First-principles data

Calculations on zircon-type LuVO4 with PET-OMat-S (machine-learned potential) yield an atomic volume of 13 A^3/atom. Measurements on it find a volume of 12.80 Å³/atom (298 K, diffraction).
With HSE06+D3(BJ), we obtain for C2H3AgClN [P2_1/m] a formation energy per atom of -0.1 eV atom⁻¹.
With PBEsol+D3(BJ), we obtain for CaSn2Bi [P4/mmm] a calculated band gap of 0.0 eV.
Calculations on Ca2MgRu2 [Immm] with PBEsol yield a density of states within about 0.2 eV of the Fermi energy of 0.354 states/eV per atom, a Hill shear modulus of 31.77 GPa, a Hill Young's modulus EH of 83.63 GPa, a Poisson's ratio from the Hill-averaged bulk and shear moduli of 0.316, an aggregate compressional wave velocity VP of 4.976 km s⁻¹ and a shear sound speed (polycrystalline) of 2.579 km s⁻¹.
Calculations on Co1 La1 O6 Po1 [P312] (+4.5% (0001) biaxial strain) with PET-MAD-S 1.6 (machine-learned potential) yield a strain energy of 42.94 meV per atom and a mean in-plane normal stress in the tension-positive convention of 10.63 GPa.
Calculations on ZrNi2In3 intermetallic [P6/mmm] with PBEsol yield a formation energy per atom of 0.0 eV atom⁻¹.
With r2SCAN, we obtain for palladium indium germanide (Pd3In2Ge) [P6/mmm] (remark: without LO-TO splitting) a maximum zone-center phonon frequency (no LO-TO splitting) of 263 cm^-1.
With r2SCAN, we obtain for Cs2K2ZnBi2 [R-3m] a formation energy per atom of -0.5 eV atom⁻¹.
With HSE06, we obtain for BaGaAs [P3m1] a calculated min. direct gap of 0.978 eV.
Calculations on half-Heusler MgPtSb [F-43m] with LDA yield an atomic volume of 20 A^3/atom.
Calculations on Au1 Cd1 Cu1 Ge1 S3 Te1 [P1] with RS-DDH yield a calculated band gap of 0.9 eV.
With SCAN, we obtain for yttrium vanadium boride (YVB4) [P6/mmm] a density of states within about 0.2 eV of the Fermi energy of 0.202 states/eV per atom.
Calculations on Mg4LaY intermetallic [F-43m] (-4.5% biaxial (110) strain at constant perpendicular cell length) with r2SCAN+rVV10 yield a density of states within about 0.2 eV of the Fermi energy of 0.844 states/eV per atom.
Calculations on MgAgAl4 [C2/m] with MS2 yield a density of states within about 0.2 eV of the Fermi energy of 0.357 states/eV per atom.
Calculations on Br1 F1 O1 Sn2 [Cmme] with PBEsol yield a shear sound speed (polycrystalline) of 1.723 km s⁻¹ and an elastic Debye temperature θD of 212.6 K.
Calculations on molybdenum tungsten boride (Mo2WB6) [R-3m] with rMS-RPBEl yield a formation energy per atom of -0.2 eV atom⁻¹.